DFT results

Compound, Space group, Case, Theory, Remark, Result, measured
InScN2, Cmmm, -, DFT (PBE), -, energy difference ΔE with respect to the Amm2 ordered configuration 6.956 meV per atom, -
PbZnTe2, I4/mcm, -, DFT-LDA, -, density of electronic states g(E) within roughly 0.2 eV on either side of the Fermi level 0.509 states/eV per atom, -
SnGeO4, -, "sheet, +1.6% uniaxial strain along a shortest lattice vector, other dimensions held", DFT (PBEsol), -, nearest-neighbor distance averaged over all atoms 1.967 angstrom; height difference Δz between the highest and lowest atoms 1.970 angstrom; shortest Sn–X distance (X in the first shell) 2.076 angstrom; maximum first-shell Sn–neighbour separation r_max 2.083 angstrom, -
ScGaO3, R32, -, SevenNet-l3i5 (machine-learned potential), -, lowest optical phonon frequency at Γ (imaginary shown as negative) 155.7 1/cm, -
TiZrHf2O8, P-42m, -, DFT-LDA, doubtful, mh* (harmonic average over directions) 2.286 m_e, -
Cu5Au3O4, C2, -, SevenNet-l3i5 (machine-learned potential), without LO-TO splitting, top zone-centre optical mode 621 1/cm, -
c-BAs, -, -, DFT (PBEsol), -, static dielectric constant 10.0, -
Ti2LaKO6, Pmm2, -, DFT (r2SCAN), doubtful: it includes the strain energy of another functional's geometry, ΔHf -3.38 eV per atom, -
Ag6SnSb, Pmm2, +2% biaxial strain in the (001) plane, DFT (PBEsol), -, maximum first-shell Ag–neighbour separation r_max 3.084 angstrom; strain perpendicular to the (001) plane -2.341 %, -
α-SnO, -, -1.6% biaxial strain in the (001) plane, PBE+D3(BJ), -, strain perpendicular to the (001) plane 1.031 %, -
Ti2C, R-3m, -0.5% biaxial strain in the (10-10) plane, MACE-MPA-0 (machine-learned potential), -, strain-induced change in total energy 0.590 meV per atom; mean in-plane normal stress in the tension-positive convention -1.436 GPa, -
Ni2YSi2, I4/mmm, +0.8% uniaxial strain along [100], DFT (PBEsol), -, lattice constant c 9.432 angstrom; density 5.952 g cm⁻³; nearest-neighbor distance averaged over all atoms 2.430 angstrom; shortest Y–X distance (X in the first shell) 3.035 angstrom; maximum first-shell Y–neighbour separation r_max 3.083 angstrom; mean strain normal to the load axis -0.203 %, "unstrained Ni2YSi2 (I4/mmm): a = 3.955, c = 9.568 Å (powder, X-ray diffraction)"
InAg, P4/mmm, started as P4/mmm, r2SCAN+rVV10, doubtful: it includes the strain energy of another functional's geometry, ΔHf 0.01 eV per atom, -
B1 SiC, -, "+3.6% uniaxial strain along [111], other dimensions held", revPBE, -, density of electronic states g(E) within roughly 0.2 eV on either side of the Fermi level 0.161 states/eV per atom; ⟨vF⟩ 5.838 10⁵ m/s, -
VLuS4, I4_1/amd, -1% uniaxial strain along [110], PET-OMat-S+D3(BJ) (machine-learned potential), -, "strain-induced change in total energy 0.151 meV per atom; uniaxial stress (+ tensile, − compressive) -0.210 GPa", -
InGa2AlO6, R3, +1% uniaxial strain along [1-100], SCAN, -, electron effective mass 0.26 m_e, -
fcc Ni, -, "+1.6% uniaxial strain along [001], other dimensions held", SCAN, -, magnetic moment 0.75 μB/atom, "unstrained Ni (fcc, Fm-3m): saturation moment per atom 0.62 μB"
GaFe2O4, Imma, +1% biaxial strain in the (100) plane, WC, -, magnetic moment 0.07 μB/atom, "unstrained GaFe2O4 (spinel, Fd-3m): saturation moment per atom 0.679 μB (quenched)"
Ge9C, Cm, +3% biaxial strain in the (010) plane, DFT (r2SCAN), -, density of electronic states g(E) within roughly 0.2 eV on either side of the Fermi level 0.060 states/eV per atom, -
CoGe, P6_3/mmc, -, DFT (PBEsol), doubtful: it includes the strain energy of another functional's geometry, ΔHf -0.14 eV per atom, -
beta-InSe, P6_3/mmc, -, PBEsol+D3(BJ), -, lowest optical phonon frequency at Γ (imaginary shown as negative) 21.79 1/cm, -
TaVO5, P2/m, at 10 GPa, PET-OMat-S (machine-learned potential), -, cell volume per atom 11.9 Å3/atom, TaVO5 (Pnma) at ambient pressure: volume 16.19 Å³/atom (diffraction)
YGaAlN3, P21, +2.4% uniaxial strain along [010], DFT (PBE), -, "mh* (harmonic average over directions) 1.335 m_e; strain-induced change in total energy 4.060 meV per atom; uniaxial stress (+ tensile, − compressive) 4.263 GPa", -
VMnBa2O6, Pmm2, -1.5% biaxial strain in the (001) plane, CHGNet 0.3.0 (machine-learned potential), -, strain-induced change in total energy 2.933 meV per atom; mean in-plane normal stress in the tension-positive convention -2.311 GPa, -